Simulation summary

When indium bismuth selenide (In₅BiSe₄) (Immm) is calculated with DFT-HSE06, the calculated energy gap is 0.00 eV. When Y2BiO2 (I4/mmm) is calculated with DFT-HSE06, the calculated energy gap is 0.00 eV. Experimentally, it has a band gap of 0 eV (a metal, no gap). We ran DFT-PBEsol on the Co-Pd compound Co₅Pd₂ (C2/m) and found that its calculated energy gap is 0.00 eV. We ran DFT-r2SCAN on CuNb₆AsP (P-6) (+2.4% (0001) biaxial strain) and found that its calculated energy gap is 0.00 eV. We ran DFT-HSE06 on MgPb2ZnSe4 (I-4) and found that its calculated energy gap is 1.58 eV. We ran DFT-HSE06 on SiO2 (P21/c) (-3% biaxial strain in the (001) plane, other dimensions held) and found that its calculated energy gap is 7.62 eV. Measurements on unstrained SiO2 (quartz, P3121) find a band gap of 9.0 eV (approximate). We ran DFT-HSE06 on sodium calcium antimonide (NaCaSb) (F-43m) and found that its calculated energy gap is 2.20 eV. When strontium yttrium oxide (Sr₂YO₃) (P-3m1) (ordered P-3m1 structure with 17% unlike-atom pairs) is calculated with DFT-PBEsol, the calculated energy gap is 0.00 eV. When GaHgCdCuS₄ (I-4) is calculated with GW (G₀W₀@HSE06), the calculated energy gap is 1.45 eV. We ran DFT-PBEsol on zirconium dodecaboride (Fm-3m) (+2% (001) biaxial strain) and found that its calculated energy gap is 0.00 eV. In the lab, unstrained ZrB12 (Fm-3m) shows a band gap of 0 eV (a metal, no gap). We ran HSE12 on K₃BBi₂ (C2/c) and found that its calculated energy gap is 1.38 eV. When tungsten tin platinum sulfide (WSn₂PtS₈) (P2/m) is calculated with DFT-HSE06, the calculated energy gap is 0.00 eV. We ran r²SCAN-L on the Pt-Au-Cu compound PtAu₄Cu₃ (Pmmm) and found that its calculated energy gap is 0.00 eV. We ran DFT (LDA) on ordered Mg₀.₅Zn₀.₅Se (R3m) (+1.6% (10-10) biaxial strain) and found that its calculated energy gap is 1.41 eV. When lead zirconium nitride (PbZrN₂) (R-3m) is calculated with DFT-HSE06, the calculated energy gap is 0.56 eV. When InAu₂BS₄ (I-4) is calculated with DFT-HSE06, the calculated energy gap is 1.08 eV.